{"formula": "ZrTiAs", "sg": "Pnma", "xc": "r²SCAN", "remark": "the magnetic order is undecided", "magnetization M [μB/atom]": 0.00}
{"formula": "Na3VO3Se", "sg": "R3c", "xc": "HSE", "calculated smallest valence-to-conduction band separation at the same k-point [eV]": 4.08}
{"formula": "Yb2PtS4", "sg": "Cmmm", "xc": "r²SCAN", "remark": "the magnetic order is undecided", "magnetization M [μB/atom]": 0.00}
{"formula": "CrVCl6", "sg": "R-3", "xc": "GGA-PBE", "magnetization M [μB/atom]": 0.62}
{"formula": "NaLi2Mg2F7", "sg": "I4/mmm", "xc": "r²SCAN", "atomic volume [Å^3/atom]": 10.5}
{"formula": "Y2NiGe2", "sg": "Immm", "xc": "GGA-PBEsol", "formation energy [eV per atom]": -0.82}
{"formula": "CdZn(OH)4", "sg": "Pc", "xc": "r2SCAN+D4", "magnetization M [μB/atom]": 0.00}
{"formula": "Hf2GeN2S2", "sg": "R-3m", "xc": "GGA-PBE", "magnetization M [μB/atom]": 0.00}
{"formula": "CsCuF3", "sg": "C2/c", "xc": "HSE", "atomic volume [Å^3/atom]": 19.4}
{"formula": "Li2Ca", "sg": "Fddd", "xc": "r²SCAN", "density ρ [g/cm^3]": 1.05, "decomposition energy ΔEd (compound minus competing phases) [meV per atom]": 65, "E_coh per atom [eV per atom]": 1.70, "total density of states (TDOS) at EF [per eV per atom]": 0.60}
{"formula": "CuMnCrO4", "sg": "P4122", "xc": "r2SCAN+U", "maximum magnetic moment on an individual atom [μ_B]": 3.13, "volume magnetization μ0M [T]": 0.97, "ferromagnetic stabilization energy relative to the lowest competing magnetic order [meV per magnetic atom]": 23}
{"formula": "GaTiTaO6", "sg": "P42nm", "xc": "HSE", "magnetization M [μB/atom]": 0.00}
{"formula": "ZrPtGa", "sg": "Pnma", "xc": "GGA-PBE", "density ρ [g/cm^3]": 11.02, "decomposition energy ΔEd (compound minus competing phases) [meV per atom]": 50, "E_coh per atom [eV per atom]": 5.72, "total density of states (TDOS) at EF [per eV per atom]": 0.66}
{"formula": "Hg2B2O5", "sg": "P21/m", "xc": "HSE", "calculated smallest valence-to-conduction band separation at the same k-point [eV]": 3.56}
{"formula": "CaNi(CN)2", "sg": "R-3m", "xc": "HSE", "electronic band gap at the HSE06 level [eV]": 0.38}
{"formula": "RbMn2Te2", "sg": "Fmmm", "xc": "r²SCAN", "magnetization M [μB/atom]": 0.00}
{"formula": "CaCu3Mn3RuO12", "sg": "R-3", "xc": "r²SCAN", "density ρ [g/cm^3]": 6.01, "decomposition energy ΔEd (compound minus competing phases) [meV per atom]": 16, "E_coh per atom [eV per atom]": 4.86, "total density of states (TDOS) at EF [per eV per atom]": 0.28}
{"formula": "GaCl3", "sg": "C2/m", "xc": "HSE", "calculated bandgap [eV]": 5.64}
{"formula": "CaAu2Al", "sg": "R-3m", "xc": "r²SCAN", "density ρ [g/cm^3]": 8.83, "decomposition energy ΔEd (compound minus competing phases) [meV per atom]": 41, "E_coh per atom [eV per atom]": 3.81, "total density of states (TDOS) at EF [per eV per atom]": 0.43}
{"formula": "Ta3MnFe2", "sg": "P4/mmm", "case": "transition: Curie", "xc": "r2SCAN linear response, Monte Carlo", "linear-response Curie temperature TC [K]": 415}
{"formula": "Pr6Fe13Cu", "sg": "I4/mcm", "xc": "r²SCAN", "formation energy [eV per atom]": 0.04}
{"formula": "BaMgSn", "sg": "P4/nmm", "xc": "GGA-PBE", "magnetization M [μB/atom]": 0.00}
{"formula": "RbVS2", "sg": "C2/c", "xc": "r2SCAN+rVV10", "density ρ [g/cm^3]": 3.06, "decomposition energy ΔEd (compound minus competing phases) [meV per atom]": 72, "E_coh per atom [eV per atom]": 4.29}
{"formula": "Na2CoO3", "sg": "C2/m", "xc": "r2SCAN+U", "magnetization M [μB/atom]": 0.00}
{"formula": "Ta3MoB8", "sg": "Fmmm", "xc": "r²SCAN", "density ρ [g/cm^3]": 11.13, "decomposition energy ΔEd (compound minus competing phases) [meV per atom]": 97, "E_coh per atom [eV per atom]": 7.17, "total density of states (TDOS) at EF [per eV per atom]": 0.28}
{"formula": "CNCl", "sg": "Pmmn", "xc": "r2SCAN+D4", "density ρ [g/cm^3]": 1.72}
{"formula": "TaFeP", "sg": "F-43m", "xc": "r²SCAN", "formation energy [eV per atom]": -0.56}
{"formula": "NaVMoO6", "sg": "Cm", "xc": "r2SCAN+rVV10", "magnetization M [μB/atom]": 0.00}
{"formula": "Th3CuSb6", "sg": "P4/nmm", "xc": "r²SCAN", "atomic volume [Å^3/atom]": 27.6}
{"formula": "NaNbMo2Se3", "sg": "P21/m", "xc": "r²SCAN", "magnetization M [μB/atom]": 0.04}
{"formula": "FeGeF6", "sg": "R-3", "xc": "r²SCAN", "density ρ [g/cm^3]": 4.14, "decomposition energy ΔEd (compound minus competing phases) [meV per atom]": -41, "E_coh per atom [eV per atom]": 4.29}
{"formula": "NiTeS", "sg": "C2/m", "xc": "derived from a Pourbaix diagram (r2SCAN, with tabulated energies of ions and oxides)", "largest thermodynamic driving force for aqueous decomposition at pH 0 over the −0.2 to 0.2 V potential window, normalized per Ni atom [eV]": 0.75}